Simulation summary

Within rigid-ion Morse (force field), orthorhombic magnesium manganese oxide (Mg3Mn4O7) (Immm, orthorhombic) (under biaxial strain of -2.4% in the (100) plane) is found to have a mean atomic volume of 10.0 A^3/atom.
rhombohedral mercury bismuth bromide (Hg2BiBr) (R-3m, rhombohedral) (under an applied pressure of 2 GPa) was studied in DFT (r2SCAN), where its density of states within about 0.2 eV of the Fermi energy equals 0.411 states/eV per atom and its mean carrier speed at the Fermi energy equals 6.548 10⁵ m/s.
trigonal ordered In0.5Ga0.5As (P3m1, trigonal) ((0001)-plane biaxial strain: -1.5%, cell clamped out of plane) was studied in DFT (PBEsol) (remark: without LO-TO splitting), where its highest Γ-point phonon frequency equals 255 1/cm.
monoclinic ordered Sn0.25Ge0.75S (C2/m, monoclinic) was studied in DFT (r2SCAN), where its mean atomic volume equals 21.1 A^3/atom.
Within MACE-MPA-0 (machine-learned potential), tetragonal yttrium indium gallium nitride (YIn2GaN4) (I4/mmm, tetragonal) is found to have an incompressibility of 160 GPa.
In the lab, Li2AuIn (F-43m) at ambient pressure shows a volume of 16.90 Å³/atom (diffraction). Within DFT (LDA), cubic intermetallic Li2AuIn (F-43m, cubic) (under an applied pressure of 5 GPa) is found to have a mean atomic volume of 15.1 A^3/atom.
LaLuAl2O6 (P4/mmm) (at 3 GPa) was studied in rSCAN (remark: doubtful), where its harmonic mean of the directional hole effective masses equals 0.890 m_e.
Within hybrid DFT (HSE06), Ba2SrTi3O9 (P4mm) is found to have a theoretical band gap of 3.32 eV.
In experiments on unstrained InGaO3 (β-Ga2O3 type, C2/m), the band gap is 3.3 eV (approximate). Within HSE06@PBE, InGaO3 (R-3) (+3.6% biaxial strain in the (0001) plane, other dimensions held) is found to have a theoretical direct band gap of 2.440 eV.
Within DFT (PBE), a 2D sheet of ordered MoS0.5Se1.5 (remark: doubtful) is found to have an E_vac − E_CBM of 3.68 eV.
Within MACE-MPA-0 (machine-learned potential), monoclinic barium indium niobium oxide (Ba4InNbO8) (C2/m, monoclinic) (remark: without LO-TO splitting) is found to have a highest Γ-point phonon frequency of 684 1/cm.
Within DFT (PBEsol), monoclinic magnesium copper oxide (MgCu3O4) (Pm, monoclinic) is found to have a mean atomic volume of 11.1 A^3/atom.
Within DFT (PBE), rhombohedral ordered Mg0.2Zn0.8S (R3m, rhombohedral) (under biaxial strain of +1% in the (0001) plane) is found to have a strain energy of 1.495 meV per atom and an average in-plane stress (σxx + σyy)/2 (tensile > 0) of 1.296 GPa.
orthorhombic tin silicide (SnSi2) (Imm2, orthorhombic) was studied in PET-MAD-S 1.6 (machine-learned potential) (remark: without LO-TO splitting), where its highest Γ-point phonon frequency equals 468 1/cm.
Within GW (G0W0 from PBE), hexagonal gold scandium oxide (AuScO2) (P6_3/mmc, hexagonal) (remark: doubtful: the step to a band edge, which was taken from another method's bands, may not hold here) is found to have a theoretical band gap of 3.19 eV.
Within HSE06@PBE, monoclinic hafnium platinum sulfide (HfPtS4) (P2/m, monoclinic) (uniaxially strained by +1.5% along [100]) is found to have a theoretical direct band gap of 1.788 eV.
trigonal Ir7Ge2Si2 (P3m1, trigonal) was studied in DFT (LDA), where its formation energy equals -0.13 eV per atom.
When unstrained InPS4 (I-4) is measured, the band gap is 3.44 eV. InPS4 (I-4) (+1.5% biaxial strain in the (100) plane) was studied in DFT (r2SCAN), where its theoretical band gap equals 2.82 eV.
Within DFT (LDA), trigonal ordered Sn0.5Si1.5GeC (P3m1, trigonal) is found to have a density of states within about 0.2 eV of the Fermi energy of 0.196 states/eV per atom.
rhombohedral ordered LiCl0.8Br0.2 (R-3m, rhombohedral) was studied in DFT (PBE), where its average electron effective mass equals 0.46 m_e.
Experiment gives SrTiO3 (Pm-3m) a bulk modulus of 176 GPa (tausonite, powder, isothermal, static compression). cubic SrTiO3 (Pm-3m, cubic) was studied in DFT (r2SCAN), where its incompressibility equals 188 GPa.
ilmenite NaSbO3 (R-3) (-1% biaxial strain in the (0001) plane) was studied in PET-OMat-S (machine-learned potential), where its strain energy equals 2.280 meV per atom and its average in-plane stress (σxx + σyy)/2 (tensile > 0) equals -2.730 GPa.
SiGe3 (P-6m2) (+2% uniaxial strain along [1-100]) was studied in B3PW91, where its theoretical direct band gap equals 1.125 eV.
As measured, TlSe (I4/mcm) has a volume of 28.02 Å³/atom (diffraction). Within DFT (PBE), cubic thallium selenide (TlSe) (Pm-3m, cubic) is found to have a mean atomic volume of 26.5 A^3/atom.